DFT results

Compound & Symmetry & Case & lab value & Method & Remark & Result \\
\hline
alpha-Cd$_{3}$P$_{2}$ & - & geometry optimized with r2SCAN & band gap 0.5 eV (tetragonal, approximate value) & LC-ωPBE & - & calculated band gap E$_{g}$ 5.01 eV \\
1:2 ordered perovskite Ta$_{2}$MgBa$_{3}$O$_{9}$ & - & geometry optimized with r2SCAN & - & DD-r²SCANH with spin-orbit coupling & - & calculated smallest direct band-gap energy E$_{g}$,dir 5.89 eV \\
orthorhombic GeS$_{2}$ & Fdd2 & - & GeS2 (P21/c): formation enthalpy -125 kJ/mol (at 298 K, by fluorine bomb calorimetry) & OFR2 & - & formation enthalpy -0.36 eV per atom \\
filled skutterudite Fe$_{4}$CeP$_{12}$ & - & - & - & vdW-DF-cx & - & formation enthalpy -0.76 eV per atom \\
FeTi & Pm-3m & - & - & DFT (LDA) & - & spin magnetic moment μ$_{S}$ on the titanium atom 0.00 Bohr magnetons; spin magnetic moment μ$_{S}$ on the iron atom 0.00 Bohr magnetons \\
CaCu5-type Ni$_{5}$La & - & - & - & LAK & - & magnetic moment per atom 0.35 μ_B/atom \\
Pd2Al & Pnma & - & - & BEEF-vdW & - & lattice constant a 5.513 Å; unit-cell edge length b 4.132 Å; c 7.900 Å \\
K2O2 & Cmce & - & a = 6.736, b = 7.001, c = 6.479 Å (diffraction, on the paper's own axes) & DFT-HSE06 & - & lattice constant a 6.729 Å; unit-cell edge length b 6.993 Å; c 6.495 Å \\
CsCl-type CsBr & - & - & band gap 7.3 eV & DFT-HSE06 & - & calculated smallest direct band-gap energy E$_{g}$,dir 5.55 eV \\
rock-salt YbP & - & - & - & LAK & in its own antiferromagnetic order & magnetic moment per atom 0.00 μ_B/atom \\
gillespite (FeBaSi$_{4}$O$_{10}$) & - & - & volume 14.19 Å³/atom (diffraction) & B3LYP & - & mean atomic volume 14.8 Å3/atom \\
chalcopyrite InCuS$_{2}$ & I-42d & - & Debye temperature 273 K (chalcopyrite, low-temperature limit, T to 0 K) & vdW-DF-cx & - & longitudinal sound velocity 4.69 km s⁻¹; transverse acoustic velocity 2.25 km s⁻¹; T$_{Debye}$ 270 K \\